Calculated properties

PET-OMAD-S (machine-learned potential) gives Sc3GeTe2 (No. 71) (in the unit cell of Sc3SiTe2) (remark: without LO-TO splitting) a top zone-centre optical mode of 254 1/cm.

PET-OMat-S (machine-learned potential) gives W2MoGeC4 (No. 156) (+1% biaxial strain in (11-20), no Poisson relaxation) (remark: without LO-TO splitting) a top zone-centre optical mode of 659 1/cm.

r²SCAN gives ZnGa2SiP4 (I-42m) a largest normal-mode wavenumber at the simulation cell's Brillouin-zone center of 473.3 1/cm.

LDA predicts that RbKAs2F8 (C2) (remark: doubtful: it includes the strain energy of another functional's geometry) has a ΔH_f of -2.5 eV atom⁻¹.

r²SCAN predicts that HfCuAl (No. 129) has a ΔH_f of -0.3 eV atom⁻¹.

r2SCAN+SOC predicts that W4PdSi5 (P4/mmm) has a ΔH_f of 0.1 eV atom⁻¹.

PET-MAD-S 1.6 (machine-learned potential) gives AuGaTe2 (I-42d) a ΔH_f of -0.3 eV atom⁻¹.

SevenNet-0+D3(BJ) (machine-learned potential) predicts that GaAl2BP4 (P3m1) (+1.5% biaxial strain in the (0001) plane) has a cell volume per atom of 18 Å³ per atom.

r2SCAN0 gives KAg2YCl6 (No. 148) a calculated E_g^dir of 5.892 eV.

MACE-MPA-0 (machine-learned potential) gives Mg2Sc3Cu (No. 123) a shear modulus (VRH average) of 25.50 GPa, an E_VRH of 66.01 GPa, a C11 of 93.92 GPa, a C12 of 27.71 GPa, a C13 of 48.24 GPa and a C33 of 54.48 GPa.

PET-OMat-S (machine-learned potential) predicts that KCoO2 (No. 129) ((001) biaxial strain, ε = -1%) (remark: not the ground state) has a min. optical phonon freq. at Γ (imag. as negative) of 106.2 1/cm.

In the lab, RbN3 (I4/mcm) shows a density of 2.79 g/cm³ and a = 6.31 Å (diffraction). r²SCAN predicts that alpha-rubidium azide (No. 140) has a mass per unit volume of 2.840 g/cm³, an avg. NN distance r_NN of 1.657 Å, a unit-cell parameter a of 6.314 Å, a cell length c of 7.478 Å and a mean distance between the rubidium site and the 8 closest atoms of 3.097 Å.